AlGaBAs$_{3}$ (P3m1, No. 156) (+2% biaxial strain in the (11-20) plane) was studied in PBEsol (remark: without LO-TO splitting), where its ω$_{max}$(Γ) equals 597 cm-1.
layered RhLiO$_{2}$ was studied in PW91 (remark: without LO-TO splitting), where its ω$_{max}$(Γ) equals 485 cm-1.
rock-salt LaS (Fm-3m) (-2.4% biaxial strain in the (001) plane) was studied in PBE (remark: without LO-TO splitting), where its ω$_{max}$(Γ) equals 286 cm-1.
In experiments on AlSb (F-43m) at ambient pressure, the highest zone-centre phonon is 319 cm⁻¹ (infrared reststrahlen reflectivity). AlSb (F-43m) (at 4 GPa) was studied in PET-OMAD-S (machine-learned potential) (remark: without LO-TO splitting), where its ω$_{max}$(Γ) equals 335 cm-1.
TaW$_{3}$ (P4$_{2}$/mmc, No. 131) was studied in PBEsol (remark: without LO-TO splitting), where its ω$_{max}$(Γ) equals 249 cm-1.
Within PBEsol, rock salt TiC (remark: without LO-TO splitting) is found to have an ω$_{max}$(Γ) of 540 cm-1.
Within PBEsol, Ga$_{2}$PSb (P3m1, No. 156) (remark: without LO-TO splitting) is found to have an ω$_{max}$(Γ) of 340 cm-1.
NbTaTiC$_{3}$ (I4mm, No. 107) was studied in PET-OMat-S (machine-learned potential) (remark: without LO-TO splitting), where its ω$_{max}$(Γ) equals 666 cm-1.